Simulation summary

r2SCAN meta-GGA predicts that Au5 Pd6 Zr1 [Cmmm] has a D_calc of 14.51 g/cc, an energy above the convex hull of competing phases of -21 meV/atom, a cohesive energy of 4.33 eV atom⁻¹ and a N(EF) of 0.34 per eV per atom.
r2SCAN meta-GGA predicts that spinel CdAl2O4 [Fd-3m] has a D_calc of 5.22 g/cc, an energy above the convex hull of competing phases of 28 meV/atom and a cohesive energy of 5.49 eV atom⁻¹.
r2SCAN meta-GGA predicts that Al4 Au4 Ba1 [I4/m] has a ΔEf of -0.64 eV atom⁻¹.
r2SCAN meta-GGA gives Al4 Co1 Fe3 [P4/mmm] a maximum atomic magnetic moment μ_max of 2.18 Bohr magnetons, a magnetization of 0.00 T, a magnitude of the spin polarisation of the Fermi-level density of states of 0.00 % and an energy change from FM to the most stable non-FM ordering of -48 meV per magnetic atom.
r2SCAN meta-GGA gives Cu1 Pt2 Sn1 [I4/mmm] a cell volume per atom of 15.5 Å^3/atom.
r2SCAN meta-GGA gives As1 Cu8 Ga7 O16 (20-1) [C2/m] a surface formation energy of 0.62 J m⁻².
the study of a defect (r2SCAN, against HSE06's band edges) predicts that H in an interstitial position (H_{i}) in gamma-Ca2SiO4 [Pnma] has a defect formation energy E_f (EF at midgap, most favorable chemical potentials) of 1.15 eV.
HSE06 hybrid DFT predicts that O1 S1 Sr2 [P4/nmm] has a calculated smallest direct gap of 3.75 eV.
HSE06 hybrid DFT gives Ba15Zr4Ti12GeO48 [R3m] (no spin) a cell volume per atom of 13.4 Å^3/atom.
r2SCAN meta-GGA gives Al1 Ca1 O4 Y1 (100) [I4mm] an ionization potential (IP) of 4.99 eV.
r2SCAN meta-GGA predicts that a neutral O vacancy in ZnMoO4 [P2/c] (O-rich) has a defect formation energy of 4.40 eV.
GGA-PBEsol predicts that Sc4 Sn3 (310) [I-43d] has a surface formation energy of 1.29 J m⁻².
r2SCAN meta-GGA predicts that quartz-type GaAsO4 has a modulus of rigidity (G) of 23 GPa and an elastic modulus of 57 GPa.
GW (G₀W₀@r2SCAN) gives Na2Pd3O4 [Immm] a calculated bandgap energy of 1.48 eV.
r2SCAN meta-GGA gives Al3 Li1 Ti2 [P4/mmm] a modulus of rigidity (G) of 57 GPa and an elastic modulus of 137 GPa.
rev-vdW-DF2 gives NbWS4 [Pm] a D_calc of 6.07 g/cc, an energy above the convex hull of competing phases of 6 meV/atom and a N(EF) of 0.42 per eV per atom.
RPBE gives Ba1 O1 Se1 Zn1 (10-10) [P6_3mc] a hydrogen adsorption energy calculated with the RPBE functional of 0.56 eV.
HSE06 hybrid DFT predicts that a neutral S monovacancy (V_{S}) in wurtzite-stannite Cu2CdGeS4 has a change in net magnetic moment per vacancy of 0.00 Bohr magnetons.
r2SCAN+rVV10 gives Bi1 Cd1 Cl1 O2 [P2_1/m] a net magnetization of 0.00 μB/atom.
r2SCAN+rVV10 gives Al1 In1 Mg1 Te4 [I-4] a D_calc of 4.79 g/cc, an energy above the convex hull of competing phases of -2 meV/atom and a cohesive energy of 3.25 eV atom⁻¹.
HSE06 hybrid DFT gives Cs2HfW3O12 [R-3m] a calculated bandgap energy of 3.98 eV. In the lab, CsHf0.5W1.5O6 (alloy, Fd-3m) shows a band gap of 3.5 eV (diffuse reflectance).
r2SCAN+U predicts that Fe1 Na1 O6 Te2 [Pbca] has a ΔEf of -1.48 eV atom⁻¹.
r2SCAN meta-GGA predicts that Ga1 Mg3 [Pm-3m] has a ΔEf of -0.08 eV atom⁻¹.
r2SCAN+rVV10 predicts that the (10-12) surface of ZrGe2O6 [P-31m] has a surface formation energy of 1.63 J m⁻².